Computed values

| Formula | Symmetry | Functional | Bulk modulus [GPa] | measured |
|---|---|---|---|---|
| CaB₆ | Pm-3m, No. 221 | MACE-MPA-0 (machine-learned potential) | 149 | bulk modulus = 170 GPa (powder, synchrotron XRD in a diamond anvil cell at room temperature) |